First-principles data

HSE06 gives YSiO (R-3m) a computed widest gap near the Fermi level of 1.149 eV and a computed gap between filled and empty levels of 1.149 eV.
HSE06+D3(BJ) gives HfPt3S3Se5 (Cm) a computed widest gap near the Fermi level of 0.757 eV and a computed gap between filled and empty levels of 0.757 eV.
SCAN+rVV10 gives a gold atom occupying a tin lattice site in orthorhombic SnCd$_{2}$O$_{4}$ (1/4 substitution) a computed widest gap near the Fermi level of 0.502 eV and a computed gap between filled and empty levels of 0.000 eV.
HSE12s gives an arsenic atom occupying an antimony lattice site in CdRaSbF (P4/nmm) (1/8 substitution) a computed widest gap near the Fermi level of 0.832 eV and a computed gap between filled and empty levels of 0.832 eV.
r2SCAN gives Ag4SiSe4 (Cm) a computed widest gap near the Fermi level of 0.525 eV and a computed gap between filled and empty levels of 0.525 eV.
HISS gives CoAgF$_{4}$ (P2/m) (remark: doubtful) a computed widest gap near the Fermi level of 2.599 eV.
PBE0-1/3 predicts that In5GaP4Sb2 (Pm) has a computed widest gap near the Fermi level of 1.377 eV and a computed gap between filled and empty levels of 1.377 eV.
HSE12 gives Fe substituting for Ga (6-fold site) in beta-Ga2O3 (C2/m) (1 in 16) a computed widest gap near the Fermi level of 4.780 eV, a computed gap between filled and empty levels of 4.780 eV, a net spin moment of the cell of 5 μB and a largest spin moment on one atom of 4.214 μB. When undoped Ga2O3 (C2/m) is measured, the band gap is 4.8 eV (approximate).
HSE06 gives ordered Mg$_{0.5}$Cd$_{0.25}$Zn$_{0.25}$O (Cm) a computed widest gap near the Fermi level of 2.765 eV and a computed gap between filled and empty levels of 2.765 eV.
HSE06 predicts that Na substituting for Mg in Mg2C3 (Pnnm) (1 in 16) has a computed widest gap near the Fermi level of 2.041 eV and a computed gap between filled and empty levels of 0.000 eV.
HSE06 predicts that Mg substituting for Al (site 4 of 5) in In3Al5N8 (Cm) (1 in 10) has a computed widest gap near the Fermi level of 2.275 eV, a computed gap between filled and empty levels of 0.000 eV and a largest spin moment on one atom of 0.150 μB.
DD-r²SCANH predicts that neutral magnesium on the cadmium site (site 3 of 3) in Cd$_{3}$Mg$_{3}$S$_{5}$Te (Cm) (36 atoms/cell) has a computed widest gap near the Fermi level of 2.924 eV and a computed gap between filled and empty levels of 2.924 eV.
HSE06 predicts that a beryllium atom occupying a lithium lattice site (site 2 of 2) in Föppl-structure LiO (1/16 substitution) (remark: doubtful) has a computed widest gap near the Fermi level of 2.466 eV. In the lab, undoped LiO (P63/mmc) shows an optical gap of 3.0 eV (powder, 295 K, UV/Vis diffuse reflectance).
PBEsol+D3(BJ) gives a beryllium atom occupying a copper lattice site in delafossite GaCuO$_{2}$ (R-3m) (x_Be = 25%) a computed widest gap near the Fermi level of 0.770 eV and a computed gap between filled and empty levels of 0.000 eV. In the lab, undoped GaCuO2 (R-3m) shows a band gap of 2.55 eV (powder, optical absorption).
HSE06 predicts that a neutral oxygen-site vacancy in BiCsO$_{2}$ (C2/c) (32 atoms/cell) has a computed widest gap near the Fermi level of 1.746 eV and a computed gap between filled and empty levels of 1.746 eV.
HSEsol predicts that a sheet of Sn$_{2}$ZrSe$_{6}$ has a computed widest gap near the Fermi level of 1.028 eV and a computed gap between filled and empty levels of 1.028 eV.